Computed values

| Compound | Space group | System | Method | Remark | Result | expt. |
|---|---|---|---|---|---|---|
| tetragonal MgGeAs2 | I-42d | P = 1.5 GPa | PBEsol+D3(BJ) | - | calculated smallest direct gap 0.854 eV | - |
| cubic Rh2GaGe (rhodium gallium germanide) | Fm-3m | - | r2SCAN meta-GGA | - | wavenumber of the lowest-lying optical phonon at the Brillouin zone centre (negative if imaginary) 133.2 1/cm | - |
| tetragonal Cs2CuAuI6 (cesium copper gold iodide) | I4/mmm | - | HSE06 hybrid DFT | - | lattice constant a 8.387 Å; c-axis lattice parameter 12.30 Å; ρ_calc 4.942 g cm⁻³; mean nearest-neighbour (NN) spacing 2.909 Å | - |
| Zr2TiS3H3Cl3 | Cm | - | DD-r²SCANH | - | calculated band gap 2.60 eV | - |
| Au2CuPSe4 | I-4 | - | r2SCAN meta-GGA | - | volume per atom 23.0 A^3/atom | - |
| orthorhombic intermetallic NbPd2 | Immm | - | r2SCAN meta-GGA | - | aggregate shear-wave velocity V_S 2.725 km/s; Debye characteristic temperature from elastic data 364.1 K | - |
| β-GaS | - | sheared by +3.38% between the [1-100] and [11-20] axes | HSE06+D3 | - | calculated band gap 2.39 eV | unstrained GaS (P63/mmc): band gap = 2.5 eV |
| orthorhombic AlGa2NAs2 | Imm2 | - | HSE06 hybrid DFT | - | calculated band gap 0.32 eV | - |
| monoclinic BaSI | C2/m | - | BLYP+D3 | - | volume per atom 37.2 A^3/atom | - |
| rhombohedral V2O3 | - | (11-20) plane strained biaxially by +2%, remaining dimensions unchanged | DFT (PBEsol) | - | magnetic moment 0.44 μB/atom | - |
| B1 SrO | - | sheared by +2.4% between the [001] and [110] axes | WC | without LO-TO splitting | ω_max(Γ) 222 1/cm | unstrained SrO (Fm-3m): highest zone-centre phonon = 224 cm⁻¹ |
| tetragonal intermetallic Y3AgGa2 | P4/mmm | constrained to the Sc3AgGa2 lattice | DFT (PBEsol) | - | wavenumber of the lowest-lying optical phonon at the Brillouin zone centre (negative if imaginary) 97.89 1/cm | - |